formula; space group; method; bulk modulus B_0 [GPa]; experiment
Ru2Ir; Cmcm, orthorhombic; r2SCAN; 355; Ru2Ir (alloy, P63/mmc): bulk modulus 316 GPa (X-ray diffraction in a diamond anvil cell)
HfRuGe; P-62m, hexagonal; r2SCAN; 203; -
Zr2TaTe6; C2/m; r²SCAN+D4; 27; -
NiOsSb4; P2_1, monoclinic; r2SCAN; 109; -
Ca2Zn6Al; R-3m; r²SCAN+rVV10; 68; -
ScGa7N8; Cm, monoclinic; r2SCAN; 187; -
NaNd4Se5; I4/m; r2SCAN; 67; -
Li2La3Al9; Immm; r2SCAN; 62; -
Fe6CoGe; R-3m; r²SCAN+rVV10; 176; -
RbCd2Cl5; Cmcm; r²SCAN+rVV10; 28; -
PdAuIn2; Fm-3m, cubic; r²SCAN+rVV10; 119; -
Y2Sc3Pd4Si6; Immm, orthorhombic; r2SCAN; 121; -